Calculations on K2PbF2Cl2 (space group I4/mmm) with SevenNet-l3i5 (machine-learned potential) (remark: without LO-TO splitting) yield a maximum zone-center phonon frequency (no LO-TO splitting) of 194 cm^-1.
Calculations on MgPd5 (space group Cmmm) (biaxially strained by -1.2% in the (001) plane) with r2SCAN meta-GGA (remark: without LO-TO splitting) yield a maximum zone-center phonon frequency (no LO-TO splitting) of 266 cm^-1.
Calculations on LuAl (space group Pm-3m) (+0.8% uniaxial strain along [001]) with r2SCAN meta-GGA (remark: without LO-TO splitting) yield a maximum zone-center phonon frequency (no LO-TO splitting) of 243 cm^-1.
Calculations on ferroelectric orthorhombic HfO2 ([100] axis strained uniaxially by -0.5%) with r2SCAN meta-GGA (remark: without LO-TO splitting) yield a maximum zone-center phonon frequency (no LO-TO splitting) of 742 cm^-1. Experimentally, unstrained HfO2 (monoclinic, P21/c) has a highest zone-centre phonon of 774 cm⁻¹ (highest Raman-active mode, Raman spectroscopy).
Calculations on Ge2NiH6 (space group P-3m1) with rVV10 (remark: without LO-TO splitting) yield a maximum zone-center phonon frequency (no LO-TO splitting) of 1225 cm^-1.
Calculations on reidite (ZrSiO4) (space group I41/a) (+2.4% biaxial strain in the (001) plane) with rigid-ion Morse (force field) (remark: without LO-TO splitting) yield a maximum zone-center phonon frequency (no LO-TO splitting) of 871 cm^-1. When unstrained ZrSiO4 (I41/a) is measured, the highest zone-centre phonon is 887 cm⁻¹ (298 K, Raman).
Calculations on MgZrAuZn (space group F-43m) (keeping the MgZrAuAg lattice) with r2SCAN meta-GGA (remark: without LO-TO splitting) yield a maximum zone-center phonon frequency (no LO-TO splitting) of 231 cm^-1.
With DFT (PBEsol), we obtain for InGaAlAs3 (space group C2221) (remark: without LO-TO splitting) a maximum zone-center phonon frequency (no LO-TO splitting) of 355 cm^-1.